Calculated properties

According to mBJ, CdGa₂S₄ (Fd3̄m, No. 227) (ε = +2.4% along [001], all other strain components zero) (remark: doubtful) has a harmonic mean of the directional hole effective masses of 0.858 m0. As measured, unstrained CdGa2S4 (I-4) has a hole mass of 0.59 m_e (single crystal, 10 K, analysis of measured exciton spectra). At the LDA level, Y₂Sc₅N₇ (R3̄m, No. 166) shows an E_form of -2.21 eV/atom. At the PBE level, ZnCdSe2 (P3m1) (+3.6% biaxial strain in the (0001) plane, other dimensions held) shows a harmonic mean of the directional hole effective masses of 0.182 m0, an E_strained − E_unstrained of 21.34 meV atom⁻¹ and an average of the two in-plane principal stresses (tension taken as positive) of 3.425 GPa. According to PBE+D3(BJ), NaCl (remark: without LO-TO splitting) has a maximum zone-center phonon frequency (no LO-TO splitting) of 178 1/cm. Experimentally, NaCl (Fm-3m) has a highest zone-centre phonon of 164 cm⁻¹ (film, far-infrared transmission). According to mBJ, CuPt-ordered GaP₀.₅As₀.₅ (R3m, No. 160) (at the lattice parameters of Al₂PAs) has a calculated minimum direct energy gap of 1.769 eV. In the lab, GaP0.5As0.5 (alloy, F-43m) shows a smallest direct gap of 2.04 eV (polycrystal, 1e+17 carriers per cm³, 300 K, electroreflectance). According to MACE-MPA-0+D3(BJ) (machine-learned potential), an ultrathin sheet of SnPtS₃Se (uniaxial Δa/a0 = +6%, with a the shortest lattice vector) has an E_strained − E_unstrained of 28.77 meV atom⁻¹ and a uniaxial stress as force per unit width (positive for tension) of 4.001 N/m. According to PBE, LiAgMn₂O₄ (P2/m, No. 10) (moments aligned ferromagnetically) has a maximum site-projected spin moment of 3.583 μB. At the PBEsol level, wurtzite BN (+1% uniaxial deformation along [112̄0]) shows a static dielectric constant κ of 6.9. Experimentally, unstrained BN (phase not stated) has a static permittivity of 4.15 (283 K, at 100 Hz). At the SevenNet-l3i5 (machine-learned potential) level, MgZnGe₂O₆ (C2/c, No. 15) shows a volume per atom of 11.6 Å³ per atom. According to PET-OMat-S (machine-learned potential), CoPtSi₄ (R3̄m, No. 166) has a volume per atom of 14.5 Å³ per atom. At the PBEsol level, TaP (P6̄m2, No. 187) shows a crystal density of 11.36 g/cm3, an average nearest-neighbor distance ⟨dNN⟩ of 2.519 Å, an a-axis length of 3.284 Å, a c of 3.318 Å and a ⟨dNN⟩ (P site, 6-fold coordination) of 2.519 Å. When TaP (I41md) is measured, the density is 11.143 g/cm³ (X-ray). At the PBEsol level, Fe₂CoNi (P4/mmm, No. 123) (-0.5% uniaxial deformation along [001]) shows a N(E) within ~0.2 eV of EF of 1.167 states/eV per atom, an average band velocity magnitude at EF of 2.373 10⁵ m/s, a near-EF spin polarization of -75.83 %, a maximum site-projected spin moment of 2.658 μB, an E_strained − E_unstrained of 0.068 meV atom⁻¹ and a uniaxial stress (+ tensile, − compressive) of -0.478 GPa. At the PET-OMat-S (machine-learned potential) level, ScTe₂Sb₃Se (R3m, No. 160) ((101̄0) plane strained biaxially by -1%) shows an E_strained − E_unstrained of 0.790 meV atom⁻¹ and an average of the two in-plane principal stresses (tension taken as positive) of -0.386 GPa. At the PBEsol level, GaAl₂Sb₃ (Imm2, No. 44) (+1.5% uniaxial deformation along [010]) shows a lowest zone-center optical phonon frequency (negative if imaginary) of 58.21 1/cm. At the PBEsol level, C₇Si₅ (P3m1, No. 156) shows a N(E) within ~0.4 eV of EF of 0.160 states/eV per atom. According to PBEsol, ZrVSi (P4/nmm, No. 129) ([001]–[100] shear strain: +4.5%) has a calculated band-gap energy of 0.00 eV.